crystal	symmetry	system	expt.	method	result
delta-MoN	P63mc	+0.75% biaxial strain in the (0001) plane	unstrained MoN (hexagonal, P63mc): a = 5.725, c = 5.608 Å (superstructure cell with doubled axes); unstrained MoN (phase not stated): density = 9180 kg/m³	DFT-LDA	lattice constant a 5.695 Å; c lattice constant 5.563 Å; mass per unit volume 9.349 g/cm3; average nearest-neighbour interatomic distance 2.124 Å; shortest N nearest-neighbour distance 2.111 Å; distance from nitrogen to the furthest atom in its first coordination sphere 2.194 Å
CoAs2P2	P21/c, monoclinic	-	-	DFT (PBE)	lattice constant a 4.880 Å; unit-cell parameter b 4.843 Å; c lattice constant 7.001 Å; β (conventional cell) 100.5 deg
InGaO3	R-3	-	-	DFT (PBEsol)	lattice constant a 5.242 Å; c lattice constant 14.12 Å; mass per unit volume 6.897 g/cm3; average nearest-neighbour interatomic distance 1.988 Å
HfSnS4	Imma	-	-	DFT (PBE)	lattice constant a 7.335 Å; unit-cell parameter b 7.440 Å; c lattice constant 10.63 Å; mass per unit volume 4.871 g/cm3; average nearest-neighbour interatomic distance 2.571 Å; shortest Sn nearest-neighbour distance 2.587 Å
SnSi3O8	C2/m	-1% uniaxial strain along [010]	-	DFT (PBEsol)	lattice constant a 8.603 Å; unit-cell parameter b 5.624 Å; c lattice constant 4.374 Å; mass per unit volume 5.195 g/cm3; average nearest-neighbour interatomic distance 1.799 Å; shortest Si nearest-neighbour distance 1.758 Å
K4CdP2	R-3m, rhombohedral	-	a = 5.681 Å (single crystal, single-crystal X-ray diffraction)	DFT (PBEsol)	lattice constant a 5.631 Å; c lattice constant 26.88 Å; mass per unit volume 2.232 g/cm3; average nearest-neighbour interatomic distance 2.894 Å
MgZnO2	P3m1, trigonal	P3m1 order with 50% unlike pairs	-	DFT (PBEsol)	lattice constant a 3.267 Å; c lattice constant 10.26 Å; mass per unit volume 4.260 g/cm3; average nearest-neighbour interatomic distance 1.973 Å
Ti5V2C2N5	R3m, rhombohedral	-3% biaxial strain in the (0001) plane	-	DFT (PBE)	lattice constant a 2.907 Å; c lattice constant 52.27 Å; mass per unit volume 5.670 g/cm3; average nearest-neighbour interatomic distance 2.078 Å; shortest N nearest-neighbour distance 2.064 Å; distance from nitrogen to the furthest atom in its first coordination sphere 2.127 Å